First-principles data

[PET-OMat-S (machine-learned potential)] tetragonal Ba-Ca-Mg compound BaCaMg (I4mm), biaxial ε∥ = +2%, (110) plane: volume = 43.0 Å³/atom
[PET-OMAD-S (machine-learned potential)] cubic V-W compound VW (Fd-3m): volume = 14.4 Å³/atom
[HSE03] tetragonal Mn-Fe-Al compound Mn3FeAl4 (P4/mmm), biaxial ε∥ = -1.5%, (110) plane (remark: doubtful: it relaxed to a cell whose proportions differ from the given one's by over 8%): volume = 14.2 Å³/atom
[LDA] orthorhombic ordered In2S2Te0.5Se0.5 (Imm2): volume = 29.3 Å³/atom
[PBEsol] trigonal ordered AlP0.5As0.5 (P3m1): volume = 21.6 Å³/atom
[r2SCAN] hexagonal Zr-Cu-Sn compound ZrCuSn (P6_3mc), biaxial ε∥ = +1.5%, (0001) plane: volume = 19.1 Å³/atom
[GAM] monoclinic Pb2Ge3C (Cm): volume = 26.7 Å³/atom
[PBEsol] orthorhombic SnZnCu2Se2Te2 (Fmm2): volume = 25.3 Å³/atom
[LDA] cubic iron silicide (Fe3Si) (Fm-3m), uniaxial strain ε = -2.4% along [001]: volume = 10.2 Å³/atom; vs observed: unstrained Fe3Si (Fm-3m): volume 11.34 Å³/atom (diffraction)
[r2SCAN+SOC] orthorhombic Ru-Cd-Al compound Ru3CdAl4 (Pmmm): volume = 14.1 Å³/atom
[optPBE-vdW] monoclinic gold tin antimonide (Au2SnSb2) (C2/m): volume = 25.4 Å³/atom
[r2SCAN+rVV10] tetragonal scandium zinc silicide (Sc2ZnSi2) (P4/mbm): volume = 17.1 Å³/atom
[r2SCAN] tetragonal ordered Cd0.8Zn0.2Se0.2Te0.8 (I-4m2): volume = 32.5 Å³/atom
[PBEsol] orthorhombic iron cobalt boride (FeCo3B2) (Fmm2): volume = 8.5 Å³/atom
[HSE06] trigonal MoTiSiC3 (P3m1): volume = 11.9 Å³/atom
[optPBE-vdW] orthorhombic ordered InP0.25As0.25Sb0.5 (Pmm2), biaxial ε∥ = -0.5%, (001) plane: volume = 32.4 Å³/atom
[r2SCAN+D3(BJ)] monoclinic BiSeBr (P2_1/m): volume = 32.1 Å³/atom
[SG4] trigonal GeSi6C (P3m1), biaxial ε∥ = +1.5%, (0001) plane: volume = 18.0 Å³/atom
[PBEsol] rhombohedral calcium zirconium oxide (CaZrO3) (R-3): volume = 13.4 Å³/atom; vs observed: CaZrO3 (Pm-3m): volume 12.99 Å³/atom (diffraction)
[LDA] CaAlInO4 (P21/m): volume = 11.8 Å³/atom
[r2SCAN] ZnHfF6 (R-3): volume = 14.5 Å³/atom
[r2SCAN+rVV10] cubic ZnO2: volume = 9.5 Å³/atom
[LDA] cubic lutetium thallium carbide (Lu3TlC) (Pm-3m): volume = 20.2 Å³/atom
[LAK] trigonal aluminum indium tungsten oxide (AlInWO6) (P312): volume = 10.7 Å³/atom
[HSE03] tetragonal Nb-Mn compound Nb5Mn (P4/mmm): volume = 16.6 Å³/atom
[SG4] cubic Cd-Rh-In compound CdRh2In (Fm-3m): volume = 16.1 Å³/atom
[PET-OMAD-S (machine-learned potential)] trigonal Al3P2As (P3m1), uniaxial strain ε = +0.75% along [1-100]: volume = 21.3 Å³/atom
[MACE-MPA-0 (machine-learned potential)] tetragonal ytterbium palladium silicide (YbPd2Si2) (I4/mmm): volume = 17.3 Å³/atom
[PET-MAD-S 1.6 (machine-learned potential)] tetragonal Al2ZnCuAu2Ti2 (P-4m2): volume = 15.4 Å³/atom
[HSE12] monoclinic vanadium molybdenum silicide (VMoSi4) (C2/m): volume = 12.8 Å³/atom
[HSE06] trigonal silver aluminum gallium selenide (Ag3AlGa2Se6) (P31m): volume = 21.8 Å³/atom
[r2SCAN] rhombohedral ordered In0.25Al0.75N (R3m): volume = 11.6 Å³/atom